DFT results

trigonal Cd6Hg2Se5Te3 (space group No. 156) by r2SCAN0 → theoretical band gap 1.19 eV
orthorhombic AlGaN3Sc (space group No. 44), at 2.5 GPa by HSE → theoretical band gap 2.97 eV
tetragonal BeMg3Se4 (space group No. 121) by SCAN0 → theoretical band gap 4.86 eV
orthorhombic Mo2N (space group No. 59) by HSEsol → theoretical band gap 0.00 eV [expt.: Mo2N (phase not stated): band gap = 0 eV (a metal, no gap)]
rhombohedral GaSb (space group No. 166), +2% uniaxial strain along [0001] by HSE12s → theoretical band gap 0.36 eV [expt.: unstrained GaSb (phase not stated): band gap = 0.7 eV (300 K, bulk)]
In3GaSe2S2 (space group R3m), -1% biaxial strain in the (0001) plane by r2SCAN+D3(BJ)-ATM → theoretical band gap 1.32 eV
trigonal Br6Cs2IrLi (space group No. 164) by DD-PBE0 → theoretical band gap 4.31 eV
trigonal AlGaInN3 (space group No. 156), -3% biaxial strain in the (11-20) plane by BLYP → theoretical band gap 1.01 eV
hcp Au (space group No. 194), started as hcp by GAM → theoretical band gap 0.00 eV [expt.: Au (Fm-3m): band gap = 0 eV (a metal, no gap)]
wurtzite MgSe (space group No. 186) by GGA-PBEsol → theoretical band gap 2.52 eV [expt.: MgSe (zinc blende, F-43m): band gap = 4.05 eV (300 K)]
triclinic BiO4Ta (space group No. 2) by WC → theoretical band gap 2.76 eV [expt.: band gap = 3.06 eV (powder, UV-vis diffuse reflectance)]
rhombohedral Pd5Pt3 (space group No. 166), on the lattice of Pt3Ag5 by HSE → theoretical band gap 0.00 eV